Calculated properties

1. AuFe2Zn in P4/mmm: PET-OMat-S (machine-learned potential) lowest optical phonon frequency at Γ (imaginary shown as negative) 106.7 1/cm
2. ScYRb2Se4 in P2/m: HSE06 unit-cell edge length a 7.143 angstrom, cell parameter along the b axis 4.124 angstrom, cell length c 8.274 angstrom, ρ 4.415 g cm⁻³, mean nearest-neighbour distance 2.943 angstrom, angle between the a and c axes of the conventional cell 106.7 °
3. CoMn2 in P-3m1: r2SCAN (remark: doubtful) formation enthalpy 0.01 eV atom⁻¹
4. Al3In3NP5 in P3m1, +1% axial strain in the [1-100] direction: LDA mean atomic volume 20.8 Å³ per atom
5. Rh2Al3 in I4/mmm: HSE06 theoretical band gap Eg 0.00 eV
6. Cu3Au-type Pt3V, +2% axial strain in the [111] direction: MN15-L (remark: doubtful) total magnetic moment per atom 0.36 μB/atom [experiment: unstrained Pt3V (Pm-3m): saturation moment per atom = 0.025 μB (4.2 K, high-field magnetization to 150 kOe)]
7. Sr2AuSb in P4/mmm: PET-OMat-S (machine-learned potential) (remark: without LO-TO splitting) highest-frequency Γ mode without LO–TO splitting 136 1/cm
8. Mg2SiO4 in Fd-3m, +1.5% axial strain in the [111] direction: rigid-ion Morse (force field) elastic strain energy 1.815 meV per atom, uniaxial stress σ (positive in tension) 4.019 GPa
9. ZnHg2Sn2S5 in R3m: PBEsol formation enthalpy -0.27 eV atom⁻¹
10. AlB2PAs2 in Imm2: HSEsol theoretical Eg^dir 1.982 eV
11. Ru5Ta in Cmmm: PBEsol average DOS within approximately ±0.2 eV of the Fermi level 0.989 states/eV per atom, Hill-averaged shear modulus GH 148.3 GPa, VRH Young's modulus 383.9 GPa, Poisson's ratio (Voigt–Reuss–Hill average) 0.294, vL (polycrystal) 6.138 km/s, transverse sound velocity vt of the polycrystalline aggregate 3.314 km/s
12. RuVF6 in R-3: PET-OMat-S (machine-learned potential) (remark: without LO-TO splitting) highest-frequency Γ mode without LO–TO splitting 567 1/cm
13. MgCd2ZnTe4 in Pmm2: PET-MAD-S 1.6 (machine-learned potential) Hill-averaged shear modulus GH 15.18 GPa, VRH Young's modulus 40.37 GPa, Poisson's ratio (Voigt–Reuss–Hill average) 0.329, vL (polycrystal) 3.393 km/s, transverse sound velocity vt of the polycrystalline aggregate 1.711 km/s, Debye characteristic temperature from elastic data 178.1 K
14. Ba2TiSnO6 in C2/m, on the lattice of Ba2PbSnO6: PET-MAD-S 1.6+D3(BJ) (machine-learned potential) lowest optical phonon frequency at Γ (imaginary shown as negative) 72.25 1/cm
15. HfSeH2 in R3m, -2.25% biaxial strain in the (0001) plane, other dimensions held: GW (G0W0@HSE06) theoretical Eg^dir 1.618 eV
16. Zn8Ni in I4/mmm, in the unit cell of NiAg8: HSE03 average DOS within approximately ±0.2 eV of the Fermi level 0.369 states/eV per atom